DFT results

formula  space group  system  functional  remark  result  experiment
tetragonal SrZrO3  -  -  PBEsol  -  conduction-band effective mass 0.68 m₀  -
Hf1 S2 Se2 W1  P-6m2  -  r²SCAN  doubtful: it includes the strain energy of another functional's geometry  formation energy per atom -0.97 eV per atom  -
Cl2 Hg1  -  nanosheet  PBE  -  IP 7.71 eV  -
As4Se3S3  -  sheet, +2% uniaxial strain along a shortest lattice vector  PBE  -  conduction-band effective mass 1.09 m₀  -
Si6 Ta2 V1  C222  biaxially strained by +1.5% in the (001) plane  PBE  -  mean density of states in a window of roughly ±0.2 eV centred on E_F 0.392 states/eV per atom; E_strained − E_unstrained 7.483 meV per atom; half-trace of the in-plane stress tensor (compression negative) 5.587 GPa  -
Ga2AlAs2Sb  Cm  +1.5% shear strain between [001] and [010]  PET-MAD-S 1.6 (machine-learned potential)  -  E_strained − E_unstrained 0.549 meV per atom; σ_shear 0.492 GPa  -
W2VN3  Immm  -  PBEsol  not the ground state  atomic volume 9.6 Å^3/atom  -
LiOsO3  R-3c  +1.5% biaxial strain in the (0001) plane  PET-OMAD-S (machine-learned potential)  -  E_strained − E_unstrained 3.657 meV per atom; half-trace of the in-plane stress tensor (compression negative) 3.988 GPa  -
CdCl2  P63mc  -  PET-MAD-S 1.6+D3(BJ) (machine-learned potential)  -  atomic volume 24.7 Å^3/atom  CdCl2 (R-3m): volume = 24.94 Å³/atom (diffraction)
CdZnTe2  P3m1  +1.5% biaxial strain in the (0001) plane  PBEsol+D3  -  theoretical band gap 1.07 eV  -
Al1 Ga1 N2  P3m1  biaxially strained by +2% in the (0001) plane  PBEsol  -  directionally averaged hole effective mass (harmonic mean) 0.610 m₀; E_strained − E_unstrained 11.40 meV per atom; half-trace of the in-plane stress tensor (compression negative) 8.233 GPa  -
Co1 Fe1  Cm  -  LDA  -  net magnetization 2.21 μB per atom  Co1 Fe1 (Pm-3m): saturation moment per atom = 2.4 μB (nearly complete atomic order)
Cd2 S1 Se1  P-4m2  +1.2% shear, axes [100] and [001]  PBEsol  -  average nearest-neighbor distance ⟨d_NN⟩ 2.553 angstrom; shortest S–X distance (X in the first shell) 2.532 angstrom; maximum first-shell bond length around sulfur 2.533 angstrom  -
Mo1 Nb1 S8 W2  P3m1  at p = 4 GPa  PBE+D3(BJ)  -  lattice parameter a 3.152 angstrom; c 23.18 angstrom; volumetric mass density 6.768 g cm⁻³; average nearest-neighbor distance ⟨d_NN⟩ 2.405 angstrom; shortest W–X distance (X in the first shell) 2.400 angstrom; maximum first-shell bond length around tungsten 2.401 angstrom  -
high quartz (SiO2)  -  -  rigid-ion Morse (force field)  -  relative energy vs. the P3121 polymorph 11.91 meV per atom  -
Mg3CdZn2Se6  P3m1  -  PBE  -  atomic volume 26.3 Å^3/atom  -